Calculated properties

Hg6S3Se2Te (P3m1) / Stillinger-Weber (force field) / volume 27.3 Å³ per atom
LaZn (Pm-3m) / LDA / volume 24.1 Å³ per atom [observed: volume = 26.37 Å³/atom (diffraction)]
Nb2W3 (Fmmm), +1.5% biaxial strain in the (001) plane / AM05 / volume 16.6 Å³ per atom
BaGa2ZrO6 (R32) / MACE-MPA-0 (machine-learned potential) / volume 12.1 Å³ per atom
Cd2STe (P3m1), +1.5% biaxial strain in the (0001) plane / Stillinger-Weber (force field) / volume 29.7 Å³ per atom
HgCd2Zn2S5 (R3m) / Stillinger-Weber (force field) / volume 22.7 Å³ per atom
silica (SiO2) (C2), -0.75% biaxial strain in the (001) plane / PBE / volume 17.3 Å³ per atom [observed: unstrained SiO2 (P3221): volume = 12.58 Å³/atom (298 K, diffraction)]
Ti3MoSi4 (Pm), +1% uniaxial strain along [010] / PBE / volume 14.7 Å³ per atom
TaNb3N4 (Pmm2) / PBE / volume 10.9 Å³ per atom
lithium manganese oxide (LiMn2O4) (Imma) / PBE+U / volume 10.6 Å³ per atom [observed: LiMn2O4 (Fd-3m): volume = 9.98 Å³/atom (diffraction)]
Ga8TeSe7 (P3m1) / PET-OMat-S+D3(BJ) (machine-learned potential) / volume 25.2 Å³ per atom
Li4Au2GaPb (R3m), -3% biaxial strain in the (10-10) plane / PBE / volume 16.6 Å³ per atom
KBiHf2O6 (Amm2), at 8 GPa / PET-OMAD-S (machine-learned potential) / volume 13.3 Å³ per atom
Zr3Al3C5 (P63/mmc), at 3 GPa / PET-OMat-S (machine-learned potential) / volume 12.1 Å³ per atom
V10Pb3Si3 (P-62m) / r2SCAN / volume 15.5 Å³ per atom
argutite (germanium dioxide) / vdW-DF-cx / volume 9.8 Å³ per atom [observed: volume = 9.20 Å³/atom (diffraction)]